SrSe (Fm-3m): calculated and measured properties

Static dielectric constant: measured: 8.5 | calculated: DFT (LDA) 11.26